Simulation summary

orthorhombic SnSi7 (space group Amm2), under biaxial strain of +2% in the (001) plane
functional: LDA
lowest q = 0 optical phonon frequency ν_opt (minus sign if imaginary): 67.34 1/cm

4H-SiC (space group P63mc), +2% uniaxial strain along [0001]
functional: GGA-PBE
lowest q = 0 optical phonon frequency ν_opt (minus sign if imaginary): 190.0 1/cm
relative permittivity εr (electronic contribution, averaged over directions): 7.189
static refractive index n(0) averaged over directions: 2.681
birefringence n∥ − n⊥ relative to the optic axis: 0.088
measured: SiC (4-layer polytype, P63mc): size of the birefringence = 0.0543 (doped, at 584 nm, interference fringes in a prism); unstrained SiC (4H, P63mc): electronic permittivity = 6.78 (along c), refractive index = 2.712

WMoS4, free-standing 2D crystal, uniaxial strain of +6% in the sheet plane, transverse to the shortest primitive vector, no Poisson relaxation
functional: GFN1-xTB (tight binding)
lowest q = 0 optical phonon frequency ν_opt (minus sign if imaginary): 109.5 1/cm

monoclinic TaSbO5 (space group Pm), [010] axis strained by +3.6%, remaining dimensions unchanged
functional: GGA-PBE
lowest q = 0 optical phonon frequency ν_opt (minus sign if imaginary): -214.6 1/cm

trigonal SnSiS4 (space group P-3m1)
functional: MACE-MPA-0 (machine-learned potential)
lowest q = 0 optical phonon frequency ν_opt (minus sign if imaginary): -167.4 1/cm

trigonal ZnIn6GeN8 (space group P3m1)
functional: SevenNet-0 (machine-learned potential)
lowest q = 0 optical phonon frequency ν_opt (minus sign if imaginary): 69.35 1/cm

delafossite copper indium oxide (space group R-3m), under biaxial strain of -1% in the (10-10) plane
functional: GGA-PBEsol
lowest q = 0 optical phonon frequency ν_opt (minus sign if imaginary): 122.4 1/cm

trigonal HfSn2SiO8 (space group P3m1)
functional: SevenNet-0 (machine-learned potential)
lowest q = 0 optical phonon frequency ν_opt (minus sign if imaginary): -130.4 1/cm